Computed values

Crystal & Space group & Case & Functional & Calculated smallest direct gap [eV] & measured \\
\hline
h-BN & P63/mmc & -2% biaxial strain in the (0001) plane & GW (G₀W₀@LDA) & 5.169 & BN (hexagonal (h-BN), P63/mmc): smallest direct gap 6.4 eV (film, 300 K, photocurrent spectroscopy) \\